Computed values

PbSnO3 (lead metastannate) (C2/m) / DFT-PBE / hole effective mass (harmonic mean over directions) 1.169 m_0
Nb1 Si4 W1 (Amm2), +2.4% isotropic strain within the (010) plane / DFT-PBE (remark: doubtful) / strain-induced change in total energy 14.09 meV atom⁻¹
IrSn2 (Fm-3m), at 3 GPa / PW91 / mean density of states in a window of roughly ±0.2 eV centred on EF 0.448 states/eV per atom / mean Fermi speed 7.429 10⁵ m/s
Ga1 In1 O5 Sn1 (P2/m), -4.5% isotropic strain within the (001) plane / hybrid DFT (HSE06) / theoretical bandgap 3.14 eV
ordered Na0.8Li0.2F (I4/mmm) / PET-MAD-S 1.6 (machine-learned potential) / average volume per atom 11.5 Å3/atom
AsTaO4 (Cmmm) / optB88-vdW / theoretical bandgap 1.07 eV
ordered MnSe0.5Te0.5 (Cm), -1% isotropic strain within the (010) plane / DFT-PBEsol / average volume per atom 25.2 Å3/atom
ordered Hf0.5Zr0.5 (P-6m2) / DFT (LDA) / mean density of states in a window of roughly ±0.2 eV centred on EF 0.953 states/eV per atom / mean Fermi speed 2.968 10⁵ m/s
MnCoSe (F-43m), on the lattice of MnCoTe / revPBE / mean density of states in a window of roughly ±0.2 eV centred on EF 0.731 states/eV per atom / mean Fermi speed 2.363 10⁵ m/s / degree of spin polarisation around EF 96.09 % / maximum atom-resolved spin moment 3.506 Bohr magnetons
ordered WGe0.25Si1.75 (Pm) / PET-OMat-S (machine-learned potential) / E_f -0.27 eV/atom
ilmenite-type lithium metaarsenate (R-3), +1.6% isotropic strain within the (0001) plane / HSE06@PBE / theoretical bandgap 5.03 eV
ScBN2 (R3m), on the lattice of InBN2 / GW (G0W0 from PBE) / theoretical direct band gap 3.657 eV
Mg2 O3 Zn1 (P-3m1) / DFT (r2SCAN) / εs 9.1
C1 Se4 Sn1 (C2/m) / DFT-PBEsol / E_f 0.32 eV/atom
C2 N3 Ti5 (R-3m) / DFT-PBEsol / average volume per atom 9.5 Å3/atom
Cr1 Cs2 F7 Rb1 (Cmmm) / PBE+U / average volume per atom 20.4 Å3/atom
C1 Hf4 N3 (Cmmm), -0.5% isotropic strain within the (001) plane / DFT-PBE / mean density of states in a window of roughly ±0.2 eV centred on EF 0.271 states/eV per atom / strain-induced change in total energy 1.001 meV atom⁻¹ / ⟨σ∥⟩ (tension positive) -2.680 GPa
Ag1 Ti2 (I4/mmm), uniaxial strain ∥ [110]: +3% / EAM (force field) (remark: without LO-TO splitting) / highest optical phonon frequency at Γ 242 1/cm
NbO2 (niobium dioxide) (C2/m), +1.2% isotropic strain within the (100) plane / SevenNet-l3i5 (machine-learned potential) / average volume per atom 14.1 Å3/atom [measured: unstrained NbO2 (I41/a): volume = 11.59 Å³/atom (diffraction)]
SnS2, sheet / HSEsol / conduction band minimum below the vacuum level 5.02 eV
Zn2SnGeO6 (C2/m), +1% uniaxial strain along [001] / DFT (r2SCAN) / conduction-band effective mass 0.25 m_0
Cr2 Mo1 Ti1 (Fm-3m) / DFT-PBE / mean density of states in a window of roughly ±0.2 eV centred on EF 1.015 states/eV per atom / mean Fermi speed 4.164 10⁵ m/s
TiHf2O6 (C222) / DFT-PBE / average volume per atom 22.9 Å3/atom
C6 Si5 Sn1 (C2), +1.6% isotropic strain within the (100) plane / DFT-PBEsol / theoretical bandgap 1.32 eV